Calculated properties

Calculations on the (100) surface of CeGa2Al2 (I4/mmm) (4.2 Å film) with DFT-PBE yield a magnetic moment of 0.2 μB per atom.
Calculations on a Fe atom occupying an Al lattice site (Fe_Al) in B2 AlIr (1 out of 16) with DFT-PBE (remark: doubtful) yield an electronic DOS in a window of about ±0.4 eV centered on the Fermi energy of 0.287 states/eV per atom and an electron spin polarization in an energy window around E_F of -25.20 %.
With DFT (LDA), we obtain for orthorhombic Sc₃ZrB₂C₄ (Amm2, No. 38) (remark: doubtful: it includes the strain energy of another functional's geometry) an energy relative to the composition-weighted average of Sc₂BC₂ and Zr₂BC₂ in their I4/mmm forms of -15.10 meV atom⁻¹.
Calculations on monoclinic Rb₂N₂O₃Se₂S (Pm, No. 6) with DFT (LDA) (remark: doubtful: it includes the strain energy of another functional's geometry) yield an energy relative to the composition-weighted average of Rb₂N₂O₃S₃ and Rb₂N₂O₃Se₃ in their Pm forms of 26.85 meV atom⁻¹.
Calculations on a neutral Ga vacancy (site 4 of 4) in In2Ga2S2TeSe (P31m) (24-atom cell) with PBEsol+D3 yield a computed widest gap in the density of states around E_F of 0.931 eV and a computed gap between the highest occupied and lowest unoccupied levels of 0.000 eV.
With DFT-PBEsol, we obtain for a Cl atom occupying a S lattice site (Cl_S) in hexagonal CaNa₄CS (P6̄m2, No. 187) (1 out of 4) a unit-cell parameter a of 4.509 angstrom, a lattice parameter c of 8.746 angstrom, an average distance from the impurity site to the 8 nearest atoms of 3.044 angstrom and a change in cell volume per atom of 2.286 %.
Calculations on the tetragonal Nb₂TaC₃ (001) surface (I4/mmm, No. 139) (20.2 Å thin film) with DFT-PBE yield a γ_surf of 1.4 J/m2.
With DFT-PBE, we obtain for the hexagonal gadolinium oxide (0001) surface (P3̄m1, No. 164) (11.7 Å thin film) (remark: doubtful: it includes the strain energy of another functional's geometry) a γ_surf of 0.6 J/m2.
Calculations on a neutral Mg-on-Si antisite in Mg2Si (Fm-3m) (24-atom cell, Si-rich) with DFT-PBEsol yield an energy of formation of 2.6 eV.
With HSE06@PBE, we obtain for trigonal Ga₅AlN₆ (P31m, No. 157) a computed band-gap energy of 3.3 eV.
With PBE+D3(BJ), we obtain for a neutral Bi-on-Te antisite (Bi_Te) (site 3 of 3) in tsumoite (bismuth monotelluride) (36-atom simulation cell) an average outward displacement of the defect's nearest neighbors of -0.030 angstrom and a displacement d_max of the most displaced host atom of 0.047 angstrom.
Calculations on a (101) film of NiCu (about 8 Å thick ({111} on the underlying cubic axes), with Al for the outermost Cu) with DFT-PBE yield an electron work function of 4.9 eV.
Calculations on the (110) surface of anatase HfO2 (I41/amd) (5.6 Å film) with HSE06@PBE yield a computed minimum direct band gap of 5.514 eV. In the lab, bulk HfO2 (monoclinic, P21/c) shows a smallest direct gap of 5.61 eV (powder, 300 K, diffuse reflectance).
Calculations on a Re atom occupying a Mo lattice site (Re_Mo) in orthorhombic ordered W₀.₅Mo₀.₅S₂ (Pmma, No. 51) (1 out of 4) with PET-OMat-S+D3(BJ) (machine-learned potential) yield a substitution energy of 1.3 eV.
With GW (G0W0 from PBE), we obtain for monoclinic Al₂GaInP₃As (Cm, No. 8) a computed band-gap energy of 1.8 eV.
With DFT (LDA), we obtain for a 2D form of Ga₆TeS₂Se₃ (remark: doubtful: it includes the strain energy of another functional's geometry) an alloy formation energy referenced to the corresponding Ga₂TeSe and Ga₂SSe sheets of -10.06 meV atom⁻¹.